Calculated properties

Q: What does HSE06 give for RbAmTe<sub>2</sub> (space group P6<sub>3</sub>/mmc)?
A: The theoretical E<sub>g</sub>^dir is 1.07 eV.

Task: estimate the r2SCAN result for Sc<sub>4</sub>Pt<sub>5</sub>Al (space group P4/mmm).
Answer: CIE L* 79, colour parameter a* -4, color parameter b* 24 and CIE 1976 a,b chroma 24

Task: estimate the r2SCAN result for La<sub>5</sub>PtAu<sub>2</sub> (space group Pbam).
Answer: interband imaginary permittivity ε″ at 3 eV 5.5 and interband imaginary permittivity ε″ at 5 eV 7.7

Task: estimate the r2SCAN+rVV10 result for Ba2InPaS6 (space group P21/c).
Answer: E_above_hull 0.0 meV atom⁻¹, E<sub>coh</sub> 5.13 eV atom⁻¹, volumetric mass density 5.11 g/cc and formation energy with SOC -1.897 eV atom⁻¹

Q: What does r2SCAN give for La<sub>2</sub>PdAg<sub>2</sub> (space group Amm2)?
A: The ratio of absorption cross-section to particle volume for a small sphere suspended in water at wavelengths of 400 to 700 nm is 24 μm²/μm³ and the ratio of absorption cross-section to particle volume for a small sphere suspended in water at wavelengths of 700 to 1350 nm is 6.6 μm²/μm³.

Task: estimate the HSE06 result for NaAgHgCl<sub>4</sub> (space group Imma).
Answer: theoretical E<sub>g</sub>^dir 2.25 eV, theoretical E<sub>g</sub> (with SOC) 2.22 eV and theoretical smallest direct gap including spin–orbit coupling (SOC) 2.23 eV

Q: What does r2SCAN give for AgSc3N (space group P4/mbm)?
A: The Sc 3d projected DOS at the Fermi level (states/eV per Sc atom) is 0.95, the Ag 4d projected DOS at the Fermi level (states/eV per Ag atom) is 0.065 and the N 2p projected DOS at the Fermi level (states/eV per N atom) is 0.017.

Task: estimate the r2SCAN result for La<sub>3</sub>CoAlS<sub>7</sub> (space group P6<sub>3</sub>).
Answer: volumetric mass density 4.41 g/cc

Task: estimate the r2SCAN+rVV10 result for CeHBrCl (space group P63mc).
Answer: average Bader volume per Ce atom 19.0 Å^3, average Bader volume per H atom 8.0 Å^3, average Bader volume per Br atom 35.1 Å^3 and average Bader volume per Cl atom 30.5 Å^3

Task: estimate the r2SCAN result for La2ZnSnO6 (space group R-3).
Answer: magnitude of C<sub>Q</sub>(O) 3.22 MHz and maximum oxygen nuclear quadrupole resonance (NQR) frequency 0.946 MHz

Task: estimate the r2SCAN result for NiAs-type CrTe.
Answer: formation energy -0.37 eV atom⁻¹

Task: estimate the r2SCAN result for Rb<sub>2</sub>SrP<sub>2</sub>O<sub>6</sub> (space group C2/m).
Answer: VB1–VB2 splitting 0.57 eV

Task: estimate the GW (G0W0 from r2SCAN) result for double perovskite Ca<sub>2</sub>InNbO<sub>6</sub>.
Answer: theoretical band gap 5.53 eV

Task: estimate the r2SCAN shifted to the HSE06 gap result for NaErS<sub>2</sub> (space group R-3m).
Answer: RI (long-wavelength limit) 2.20, high-frequency relative permittivity 4.83, refractive index n (λ = 589 nm) 2.29, optical anisotropy Δn in the long-wavelength limit 0.109, birefringence at a wavelength of 589 nm 0.134 and Abbe coefficient 17

Task: estimate the r2SCAN result for TiPtCu<sub>2</sub>Zn (space group P2<sub>1</sub>/m).
Answer: density of states at the Fermi level 0.39 per eV per atom

Q: What does r2SCAN give for CaFe<sub>4</sub>Ge<sub>6</sub> (space group I-42m)?
A: The log-log slope of magnetic moment versus volume is 2.50 and the hydrostatic bulk modulus is 99.1 GPa.

Task: estimate the r2SCAN result for ZnIn<sub>2</sub>SnO<sub>6</sub> (space group R3).
Answer: ∂E<sub>g</sub>/∂p 25.1 meV/GPa, theoretical volume deformation potential of the band gap a<sub>V</sub> -4.09 eV, theoretical V(∂E<sub>g</sub>^dir/∂V) -3.92 eV and hydrostatic bulk modulus 163 GPa

Task: estimate the r2SCAN result for HfTiN (space group Cmmm).
Answer: real part ε<sub>1</sub> of the complex permittivity for 633 nm light 4.3 and imaginary part of the dielectric constant at a wavelength of 633 nm 16

Task: estimate the r2SCAN result for Ca<sub>2</sub>Pt<sub>4</sub>GaGe<sub>3</sub> (space group P-4m2).
Answer: real part ε<sub>1</sub> of the complex permittivity for 633 nm light -11 and imaginary part of the dielectric constant at a wavelength of 633 nm 14

Q: What does r2SCAN + SOC give for C12H6N4O2S2 (space group P21/c)?
A: The energy separation of the spin-split valence bands is 0.00 meV, the spin-splitting coefficient α<sub>VB</sub> is 0.00 eV Å, the CB spin splitting is 0.00 meV and the linear spin-splitting coefficient of the conduction band is 0.00 eV Å.

Q: What does r2SCAN give for Er4Ni2InGe4 (space group C2/m)?
A: The V/N is 19.2 A^3/atom.
In experiments on it, the volume is 19.34 Å³/atom (293 K, diffraction).

Q: What does r2SCAN give for SrPd<sub>2</sub>In (space group Pmma)?
A: The nearest-neighbour Pd–In distance is 2.68 angstrom, the d<sub>NN</sub>(Pd–Pd) is 2.82 angstrom and the nearest-neighbour Sr–Pd distance is 3.01 angstrom.

Task: estimate the r2SCAN result for SrGeN<sub>2</sub> (space group C2/c).
Answer: second-order elastic constant C<sub>44</sub> 58.4 GPa, second-order elastic constant C<sub>55</sub> 58.9 GPa, second-order elastic constant C<sub>66</sub> 114 GPa, second-order elastic constant C<sub>15</sub> -0.5 GPa, second-order elastic constant C<sub>25</sub> 0.1 GPa and second-order elastic constant C<sub>35</sub> -1.0 GPa

Task: estimate the r2SCAN result for La<sub>2</sub>AsO<sub>2</sub> (space group I4/mmm).
Answer: zz component of the La electric-field-gradient tensor in its principal axis system 4.05 ×10²¹ V/m², asymmetry parameter η of the La EFG tensor 0.00, magnitude of C<sub>Q</sub>(La) 20.2 MHz, maximum lanthanum nuclear quadrupole resonance (NQR) frequency 4.32 MHz, zz component of the As electric-field-gradient tensor in its principal axis system -26.5 ×10²¹ V/m² and asymmetry parameter η of the As EFG tensor 0.00